Calculated properties

At the DFT (PBE) level, PbSn₃Se₄ in Pm3̄m shows a V/N of 28.4 Å^3/atom. At the SevenNet-l3i5+D3(BJ) (machine-learned potential) level, SrBaF₂ClI in Pm shows a V/N of 25.1 Å^3/atom. According to PET-OMAD-S+D3(BJ) (machine-learned potential), 6H-CdI₂ in P3m1 has a V/N of 32.3 Å^3/atom. Measurements on CdI2 (R-3m) find a volume of 35.47 Å³/atom (diffraction). According to DFT (PBEsol), Fe₂RuIrCe₄Si₄ in I4̄2m has a V/N of 18.4 Å^3/atom. At the DFT-LDA level, ZrGa3 in I4/mmm shows a V/N of 16.5 Å^3/atom. When it is measured, the volume is 17.21 Å³/atom (diffraction). At the rev-vdW-DF2 level, Na₄HF₃ in Pm3̄m shows a V/N of 12.7 Å^3/atom. According to PET-MAD-S 1.6 (machine-learned potential), TaSiC₂ in P6₃mc has a V/N of 12.3 Å^3/atom. At the r2SCAN+D3(BJ) level, Bi2S2ICl in Pmn21 shows a V/N of 28.4 Å^3/atom. According to r2SCAN meta-GGA, ZnMg₂O₃ in P3̄m1 has a V/N of 9.4 Å^3/atom. At the DFT (PBE) level, Cu₂Ca₃O₄Cl₂ in I4/mmm shows a V/N of 14.9 Å^3/atom. At the PET-OMat-S (machine-learned potential) level, EuGe2-type CaSi₂ shows a V/N of 21.4 Å^3/atom. Experimentally, it has a volume of 22.25 Å³/atom (diffraction). According to r2SCAN+D4, P₂SeS₂ in Cm has a V/N of 21.0 Å^3/atom. According to DFT-LDA, SnTiZr₂N₄Cl₄ in Fmm2 has a V/N of 17.9 Å^3/atom. According to EAM (force field), CuAl in P4/mmm has a V/N of 12.6 Å^3/atom. Measurements on CuAl (C2/m) find a volume of 14.03 Å³/atom (diffraction). According to MACE-MPA-0+D3(BJ) (machine-learned potential), H5P3O10 in P-1 has a V/N of 9.5 Å^3/atom. According to DFT (PBE), Li4Cl3Br in R-3m has a V/N of 18.0 Å^3/atom. According to r2SCAN+D4, B4 MgO has a V/N of 11.7 Å^3/atom. Measurements on MgO (Fm-3m) find a volume of 9.34 Å³/atom (296 K, diffraction). At the MACE-MPA-0 (machine-learned potential) level, RuMnP₂ in Pmc2₁ shows a V/N of 12.4 Å^3/atom. At the vdW-DF-C09 level, Ag in Fm-3m shows a V/N of 16.8 Å^3/atom. In experiments on it, the volume is 16.87 Å³/atom (diffraction). At the PET-OMat-S (machine-learned potential) level, Ta2Nb2As4Sb3P in Cm shows a V/N of 19.9 Å^3/atom. According to rev-vdW-DF2, Sn₂HfS₅Se in Cm has a V/N of 23.5 Å^3/atom. At the r2SCAN meta-GGA level, NaPdPb in Fmmm shows a V/N of 22.3 Å^3/atom. At the DFT (PBEsol) level, YFePt4 in P-6m2 shows a V/N of 17.2 Å^3/atom. According to CHGNet 0.3.0 (machine-learned potential), SbAs in R3m has a V/N of 28.8 Å^3/atom. When SbAs (R-3m) is measured, the volume is 25.35 Å³/atom (diffraction). According to DFT (PBE), CaPbH₄ in Pmn2₁ has a V/N of 13.4 Å^3/atom. According to MACE-MPA-0+D3(BJ) (machine-learned potential), AlGaAs2 in Cm has a V/N of 22.9 Å^3/atom. At the SevenNet-0 (machine-learned potential) level, RhRu₂ in C2/m shows a V/N of 14.1 Å^3/atom. According to PET-OMat-S+D3(BJ) (machine-learned potential), TiAg₂K₂Te₄ in P4₂/mcm has a V/N of 31.1 Å^3/atom. According to rev-vdW-DF2, 1T-TiSe₂ has a V/N of 21.4 Å^3/atom. As measured, TiSe2 (P-3m1) has a volume of 21.60 Å³/atom (diffraction). At the MACE-MPA-0 (machine-learned potential) level, Cu₂Co in I4/mmm shows a V/N of 11.6 Å^3/atom. According to PET-OMat-S (machine-learned potential), Ti₂Sb in I4/mmm has a V/N of 19.1 Å^3/atom. At the DFT (PBEsol) level, Mg₃CaLiB₃N₆ in R3̄m shows a V/N of 10.5 Å^3/atom.